Simulation summary

formula & space group & method & remark & result & measured \\
\hline
TmOI(001)/CuAlTe$_{2}$(001) stack & - & r²SCAN+rVV10 & - & work of separation 0.122 J/m²; shortest distance across 3.93 Å; interface dipole -0.0661 eV & - \\
AuI(001)/Sr$_{2}$TiO$_{4}$(001) interface & - & r²SCAN+rVV10 with HSE06 band edges & - & valence offset (film less substrate) 0.609 eV; conduction offset (film less substrate) -0.824 eV & - \\
I4/mmm TiAl3(101) on Immm Sr2PdO3(001) & - & r²SCAN+rVV10 & this method failed a lab check: work of separation & work of separation 1.77 J/m² & - \\
Bi$_{2}$Al$_{4}$O$_{9}$(100)/ZnSnAs$_{2}$(110) interface & - & r²SCAN+rVV10 with HSE06 band edges & - & valence offset (film less substrate) -2.48 eV; conduction offset (film less substrate) 0.732 eV & - \\
Ibam V6Si5(010) on Fm-3m SrO(100) & - & r²SCAN+rVV10 with HSE06 band edges & this method failed a lab check: a barrier's change between two metals on one substrate & electron barrier 0.934 eV; hole barrier 3.84 eV & - \\
CoAl(110) on top of Al$_{2}$O$_{3}$(11−20) (corundum type) & - & r²SCAN+rVV10 & - & spacing 1.71 Å & - \\
AgLaOS(102)/Cu$_{2}$S(101) stack & - & r²SCAN+rVV10 & - & work of separation 1.04 J/m²; shortest distance across 1.96 Å; interface dipole -0.385 eV & - \\
Mg3Sn2O7 & Cmc21 & HSE06 & - & least vertical distance from the electrons' band to the next, near its edge, in HSE06, up to 5 eV 2.19 eV & - \\
cubic CdSe(110)/Pb$_{2}$OClF(001) stack & - & r²SCAN+rVV10 & - & work of separation 0.447 J/m²; shortest distance across 2.30 Å; interface dipole 0.514 eV & - \\
Cu$_{2}$HgGeS$_{4}$(001)/orthorhombic BaTiO$_{3}$(100) stack & - & r²SCAN+rVV10 & - & work of separation 0.883 J/m²; shortest distance across 1.92 Å; interface dipole -0.329 eV & - \\
DyH$_{2}$(111)/Ru(0001) stack, lattice match 2 & - & r²SCAN+rVV10 & - & work of separation 2.98 J/m²; shortest distance across 1.76 Å; contact potential -2.20 eV & - \\
SrMoO$_{4}$(001)/Cu$_{2}$ZnSnS$_{4}$(001) interface, lattice match 2 & - & r²SCAN+rVV10 with HSE06 band edges & - & valence offset (film less substrate) -3.46 eV; conduction offset (film less substrate) 0.396 eV & - \\
La$_{2}$Si$_{2}$O$_{7}$(011)/SrTiO$_{3}$(110) interface & - & r²SCAN+rVV10 with HSE06 band edges & - & valence offset (film less substrate) 0.157 eV; conduction offset (film less substrate) 3.77 eV & - \\
HoTl(110)/Mo(110) stack & - & r²SCAN+rVV10 & - & work of separation 3.30 J/m²; shortest distance across 2.90 Å; contact potential -0.821 eV & - \\
ZrOS(110)/CaZrO$_{3}$(001) stack & - & r²SCAN+rVV10 & - & work of separation 1.77 J/m²; shortest distance across 2.00 Å; interface dipole 1.45 eV & - \\
Zr$_{2}$Si(001)/LiGa(100) stack, lattice match 2 & - & r²SCAN+rVV10 & - & work of separation 2.73 J/m²; shortest distance across 2.57 Å; contact potential 0.392 eV & - \\
cubic YO & Fm-3m & r²SCAN & - & net moment 0.0 μB/atom & - \\
Fe(110) contact to monolayer HfS$_{2}$ & - & r²SCAN+rVV10 & - & unrelaxed work of separation 1.62 J/m²; spacing 1.95 Å; work function of the contact 5.04 eV; change of vacuum level on adding the sheet 0.00400 eV & - \\
Sr$_{2}$Sn(001)/TiO$_{2}$(100) (P4$_{2}$/mnm) stack & - & r²SCAN+rVV10 & - & work of separation 1.21 J/m²; shortest distance across 2.21 Å; interface dipole -2.54 eV & - \\
ZnS/Zn0.375Cd0.625S on ZnS0.5Se0.5(001) & - & HSE06+SOC & - & electron barrier from the first layer into the second -0.816 eV; hole barrier from the first layer into the second 0.0271 eV; calculated first layer's gap 3.18 eV; calculated second layer's gap 2.39 eV & - \\
Hf$_{2}$Si(101)/WSe$_{2}$(0001) stack & - & r²SCAN+rVV10 & this method failed a lab check: work of separation & work of separation 0.832 J/m² & - \\
F-43m AlAs(110) on Fm-3m MgSe(100) & - & r²SCAN+rVV10 & - & work of separation 0.663 J/m²; shortest distance across 2.61 Å; interface dipole 1.61 eV & - \\
MgAu(111)/RuTe$_{2}$(111) stack, lattice match 3 & - & r²SCAN+rVV10 & - & shortest distance across 2.80 Å; interface dipole -1.21 eV & - \\
MoSe$_{2}$(0001)/MgAl$_{2}$C$_{2}$(0001) stack & - & r²SCAN+rVV10 & - & work of separation 0.726 J/m²; shortest distance across 2.68 Å; interface dipole 0.445 eV & - \\
AlGaN (Al content 18.75%)/In$_{0.3125}$Al$_{0.4375}$Ga$_{0.25}$N heterojunction, coherently strained to (0001)-oriented Mg$_{0.25}$Zn$_{0.75}$O & - & HSE06+SOC & - & calculated first layer's gap 3.33 eV & - \\
monolayer PbO stacked on monolayer HfS$_{3}$ & - & r²SCAN+rVV10 & - & binding energy 13.2 meV/Å²; spacing 3.57 Å; interface dipole -0.223 eV & - \\
LaNbO$_{4}$(22-1)/NaLuS$_{2}$(0001) interface & - & r²SCAN+rVV10 with HSE06 band edges & - & valence offset (film less substrate) -3.19 eV; conduction offset (film less substrate) -1.18 eV & - \\
tetragonal CaZr$_{2}$Ir$_{2}$ & I4/mmm & r²SCAN & - & energy of formation -0.8 eV/atom & - \\
TaAs(101)/β-MoTe$_{2}$(001) stack & - & r²SCAN+rVV10 & - & work of separation 0.969 J/m²; shortest distance across 2.70 Å; contact potential -0.295 eV & - \\
CuZn(110) on Na2O(111) (antifluorite structure) & - & r²SCAN+rVV10 & this method failed a lab check: a work of adhesion's change between two substrates & work of separation 0.510 J/m²; work of adhesion (at most twice the metal's surface energy) 0.511 J/m²; contact angle 133 degrees & - \\
SrGa2Si2O8 & Pnma & r²SCAN & - & volume 14 Å³/atom & SrGa2Si2O8 (C2/c): volume 13.97 Å³/atom (diffraction) \\
P-3m1 Ta2C(0001) on P4/nmm NaMgAs(101), fit 4 & - & r²SCAN+rVV10 & - & shortest distance across 2.64 Å; interface dipole 2.70 eV & - \\